Formula & Symmetry & System & Theory & Remark & Result & lab value \\
\hline
Pb4HfZr3S12 & Pm & - & GGA-PBE & - & calculated band gap 0.95 eV & - \\
CdZnSeTe & Cm & neutral Se vacancy (next to 3 Cd and 1 Zn), 24-atom cell, from the pure elements & GGA-PBEsol & - & formation energy 2.59 eV & - \\
palladium diarsenide (PdAs2) & #15 & - & LDA & - & mean distance from As to its 4 nearest neighbours 2.423 Å & - \\
TaTiCN & #160 & - & GGA-PBEsol & - & volume 10.2 Å³ per atom & - \\
ruthenium germanide (RuGe) & #221 & - & GGA-PBE & - & bulk modulus 210 GPa & - \\
hafnium tantalum niobium carbide (HfTaNbC3) & #156 & vanadium-on-tantalum substitution, 1 out of 4 & GGA-PBEsol & - & density of states within about 0.4 eV of the Fermi level 0.319 states/eV per atom & - \\
HfTiSe4 & C2/m & sheet, 2 layers & LDA & doubtful & density of states within about 0.2 eV of the Fermi level 0.178 states/eV per atom & - \\
yttrium silver oxide (YAgO2) & #194 & chlorine-on-oxygen substitution (Cl_O), 1 out of 16 & SevenNet-0 (machine-learned potential) & - & substitution energy 1.59 eV & - \\
intermetallic Ag3In & #65 & neutral silver monovacancy (V_Ag) (site 1 of 2), biaxial ε∥ = +0.5% on (110), 32 atoms/cell & GGA-PBEsol & - & mean outward shift of the defect site's first shell of neighbours -0.033 Å; largest shift of a host atom 0.072 Å & - \\
ordered W0.5Mo0.5O3 & #26 & nanosheet, 1L & PBE0@PBE & - & calculated band gap 3.44 eV & - \\
boron antimonide (BSb) & #42 & nanosheet, 1L & LDA & - & ionization potential 4.77 eV & - \\
beryllium tin arsenide (BeSnAs2) & #160 & (11-20)-oriented surface, d_slab = 7.9 Å & LDA & - & ionization potential 5.06 eV & - \\
magnesium cadmium zinc oxide (Mg3CdZn2O6) & #8 & neutral antisite magnesium on the zinc sublattice (Mg_Zn) (site 2 of 2), 36-atom simulation cell & HSE06@PBE & - & calculated widest gap near the Fermi level 3.035 eV; calculated gap between filled and empty levels 3.035 eV & - \\
(11-20) wurtzite copper monochloride surface & #186 & d_slab = 3.7 Å & GGA-PBEsol & - & ionization potential 4.88 eV & - \\
scandium indium oxide (ScInO3) & #161 & - & GGA-PBE & - & volume 12.6 Å³ per atom & - \\
Al3PAs2 & Cc & (010) surface, 6.0 Å film & revPBE & doubtful: it includes the strain energy of another functional's geometry & surface energy 0.75 J/m² & - \\
(100) ordered Hf0.5Zr0.5O2 surface & #59 & d_slab = 7.1 Å & rev-vdW-DF2 & - & ionization potential 6.15 eV & - \\
Ga2InAs2Sb & #8 & silicon-on-gallium substitution (Si_Ga), 1 in every 10, with -1% equibiaxial strain parallel to (001) in the ordered crystal's frame & GGA-PBEsol & - & lattice constant a 7.313 Å; lattice constant b 12.54 Å; lattice constant c 4.149 Å; mean distance from the doped site to its 4 nearest neighbours 2.459 Å; change in volume per atom 0.097 % & - \\
MgGeN2 & P3m1 & (11-20) surface, 8.0 Å film & GGA-PBEsol & - & surface energy 1.21 J/m² & - \\
Ga3AlN2As2 & Cmm2 & neutral Ga vacancy (site 2 of 2), 32-atom cell & RPBE & doubtful & density of states within about 0.4 eV of the Fermi level 0.175 states/eV per atom & - \\
3R-MoSe2 & R3m & sheet, 3 layers & r2SCAN+rVV10 & - & calculated smallest direct gap 1.506 eV & bulk MoSe2 (P63/mmc): smallest direct gap = 1.47 eV (single crystal, optical absorption) \\
Sn2TiSiO8 & Pm & - & GGA-PBE & - & formation energy -2.15 eV per atom & - \\
MgBe3O4 & P3m1 & (11-20) surface, 5.7 Å film & HSE06@PBE & - & calculated smallest direct gap 5.746 eV & - \\
zinc-blende SiGe & F-43m & (110) surface, 11.8 Å film, hydrogen-capped & LDA & - & ionization potential 4.59 eV & - \\